[r2SCAN+rVV10] K2 Ni3 S4 [Fddd, no. 70]: volume per atom = 20.2 A^3/atom; vs expt.: volume 20.80 Å³/atom (diffraction)
[r²SCAN] YScSi2O7 [C2]: volume per atom = 12.2 A^3/atom
[r2SCAN+rVV10] RbMn2AsS [Pnma]: volume per atom = 22.9 A^3/atom
[r²SCAN] potassium manganate(VII) [I4₁/a, no. 88]: volume per atom = 15.8 A^3/atom; vs expt.: KMnO4 (Pnma): volume 16.20 Å³/atom (diffraction)
[r²SCAN] Ag1 O2 Rb1 [Cmcm, no. 63]: volume per atom = 21.2 A^3/atom
[r²SCAN] In1 La1 O4 Sr1 [C2/m, no. 12]: volume per atom = 15.4 A^3/atom
[r²SCAN] Al1 Hf3 N1 [Cmcm, no. 63]: volume per atom = 16.6 A^3/atom
[r2SCAN+rVV10] H6 Mg2 Ru1 [Fm3̄m, no. 225]: volume per atom = 7.9 A^3/atom
[r2SCAN+U] Cs1 Fe3 O4 [I4₁/amd, no. 141]: volume per atom = 21.7 A^3/atom
[rev-vdW-DF2] hexagonal GST-225 [P3̄m1, no. 164]: volume per atom = 30.7 A^3/atom
[r2SCAN+rVV10] Ba2Be(BO3)2 [C2], no spin: volume per atom = 14.3 A^3/atom
[r²SCAN] Cs2 Ga1 H4 I1 [P4/nbm, no. 125]: volume per atom = 26.8 A^3/atom
[PBE0] NaCaLuF6 [P3]: volume per atom = 12.0 A^3/atom
[r²SCAN] Ga3 Ir2 La1 [P6/mmm, no. 191]: volume per atom = 18.1 A^3/atom
[r²SCAN] Cs2PoO3 [P-3]: volume per atom = 27.0 A^3/atom
[GGA-PBE] Be1 Li4 O3 [P1̄, no. 2]: volume per atom = 8.2 A^3/atom